Computed values

Zr6CuGa (space group Pm-3) by SevenNet-l3i5 (machine-learned potential) => enthalpy of formation -0.16 eV/atom
MgHg2ZnTe4 (space group R3m, No. 160) by HSE => calculated Eg^dir 0.897 eV
WRu (space group Pmma, No. 51) by HSE => atomic volume 14.6 Å³/atom
CaLaSe2 (space group P4/mmm, No. 123) by r²SCAN => ab-plane electron-phonon resistivity at 300 K 17.97 μΩ·cm, phonon contribution to the c-axis resistivity at 300 K 18.61 μΩ·cm, electron-phonon interaction constant lambda 0.226, mean free path le of conduction electrons at 300 K 11.72 nm
K4H2ClBr (space group P2/m) by DD-RSH-CAM => calculated Eg^dir 6.724 eV
PtAg3 (space group Pm-3m), +2% biaxial strain in the (111) plane by HSE (remark: without LO-TO splitting) => top zone-centre optical mode 167 cm^-1
TiS3 (space group Cmcm), +1.5% biaxial strain in the (010) plane, other dimensions held by rVV10 (remark: without LO-TO splitting) => top zone-centre optical mode 529 cm^-1 [experimental value: unstrained TiS3 (monoclinic, P21/m): highest zone-centre phonon 556 cm⁻¹ (300 K, Raman spectroscopy)]
Sn4GeSe5 (space group R-3m, No. 166) by r²SCAN => atomic volume 26.2 Å³/atom